When tetragonal KMnSb2 in No. 129 is calculated with DFT-r2SCAN, the magnetic moment is 0.00 μB/atom.
We ran DFT-r2SCAN on cubic AcMnO3 in No. 221 and found that its formation energy is -3.02 eV/atom.
When monoclinic (S2N2)(SF2)2 in No. 12 is calculated with r²SCAN+D4, the formation energy is -0.37 eV/atom.
When cubic IrPb2 in No. 227 is calculated with DFT-r2SCAN, the magnetic moment is 0.00 μB/atom.
When tetragonal Ag4GeS4 in No. 114 is calculated with DFT-PBE, the volume is 20.2 Å³/atom.
We ran r²SCAN+U on K2NiF4 in I4/mmm and found that its volume is 15.0 Å³/atom. As measured, K2NiF4 (I4/mmm) has a volume of 15.06 Å³/atom (diffraction).
We ran r²SCAN+U on rhombohedral FeF3 in No. 146 and found that its formation energy is -2.61 eV/atom. In experiments on FeF3 (trigonal, R-3c), the formation enthalpy is -1042 kJ/mol.
When TlScS2 in P63/mmc is calculated with DFT-HSE06, the volume is 23.5 Å³/atom.
When RbLu2NbO6 in C2/m is calculated with DFT-HSE06, the volume is 14.0 Å³/atom.
We ran DFT-r2SCAN on monoclinic Na4Ir5Pd3B8 in No. 3 and found that its formation energy is -0.34 eV/atom.
When K5ZnAs2Br in P3m1 is calculated with DFT-r2SCAN, the magnetic moment is 0.00 μB/atom.
We ran DFT-r2SCAN on trigonal Dy4MgBi5 in No. 164 and found that its volume is 30.8 Å³/atom.
When rhombohedral Rb2Mg(CO3)2 in No. 166 is calculated with r²SCAN+rVV10, the formation energy is -2.08 eV/atom.
When monoclinic La2AuO2F3 in No. 12 is calculated with DFT-HSE06, the volume is 18.4 Å³/atom.
We ran r²SCAN+rVV10 on cubic CdInCl3 in No. 221 and found that its formation energy is -1.21 eV/atom.
We ran DFT-r2SCAN on orthorhombic LiCu2P in No. 63 and found that its volume is 14.0 Å³/atom.